First-principles data

Nb$_2$Mn$_3$Si [P6$_3$/mmc, hexagonal] by PET-OMat-S (machine-learned potential) → V/N 13.4 Å^3/atom
BaBe$_2$N$_2$ [I4/mcm, tetragonal] by r2SCAN → V/N 13.4 Å^3/atom
ordered Ba$_{0.5}$Sr$_{0.5}$Te [R3m, rhombohedral] by HSE06 → V/N 40.6 Å^3/atom
HfZr$_5$O$_6$ [P-62m, hexagonal] by PBEsol → V/N 12.6 Å^3/atom
Pt$_4$AuSn [P2$_1$/m, monoclinic] by SevenNet-l3i5 (machine-learned potential) → V/N 16.8 Å^3/atom
Y$_4$PtCu$_3$ [Pmm2, orthorhombic] by HSE06 → V/N 22.1 Å^3/atom
ScPdAg [I4mm, tetragonal] by r2SCAN → V/N 17.7 Å^3/atom
MgZnCdS$_2$Se [Cc, monoclinic] by PET-MAD-S 1.6 (machine-learned potential) → V/N 23.4 Å^3/atom
RuB$_2$ [Pmmn, orthorhombic] by MACE-MPA-0 (machine-learned potential) → V/N 8.9 Å^3/atom; vs experiment: volume 8.97 Å³/atom (diffraction)
Ba6Zn6Ge3SnSi2 [P-62m] by PBEsol → V/N 27.2 Å^3/atom
Ca$_7$MgC$_{16}$ [Fmmm, orthorhombic] by PET-OMAD-S (machine-learned potential) → V/N 16.3 Å^3/atom
Sc$_2$PdPt$_3$Zn$_3$ [Cm, monoclinic] by PBEsol → V/N 15.2 Å^3/atom
Zr3Ni4Si2 [P-62m] by r2SCAN → V/N 14.7 Å^3/atom
YAgSTe [C2/m] by MACE-MPA-0 (machine-learned potential) → V/N 26.2 Å^3/atom
Pb$_2$SeO$_4$F$_2$ [C2/c, monoclinic] by PBEsol → V/N 15.0 Å^3/atom
InVSe$_2$ [P-6m2, hexagonal] by PET-OMAD-S (machine-learned potential) → V/N 20.8 Å^3/atom